First-principles data

| Compound | Space group | Case | Method | Volume [Å³ per atom] | expt. |
|---|---|---|---|---|---|
| AlIn2Cu3O6 | C2/m | -1% [100] uniaxial strain | PBEsol | 12.4 | - |
| lutetium orthoniobate | P-4m2 | - | SCAN | 11.1 | - |
| CoPdO2 delafossite | - | - | optB88-vdW | 10.6 | - |
| InCu | R-3m | - | PBE | 18.5 | - |
| Sn3CdO4 | Pmm2 | - | PBE+D3(BJ) | 17.2 | - |
| Co3ZnSi5 | P3m1 | - | PBE | 13.2 | - |
| Sn4CuAg11 | Amm2 | (001) biaxial strain, ε = +0.8% | PBE | 19.1 | - |
| Ni2Co3Si10 | C2/m | - | PET-OMat-S (machine-learned potential) | 12.9 | - |
| Pt | Fm-3m | - | EAM (force field) | 15.1 | volume = 15.09 Å³/atom (diffraction) |
| SnNiS3 | R3m | - | rev-vdW-DF2 | 18.5 | - |
| InGa2AlO6 | R3 | - | PBE | 10.4 | - |
| ordered Mg0.5Zn0.5O | P3m1 | -2% [0001] uniaxial strain | PBEsol | 11.8 | - |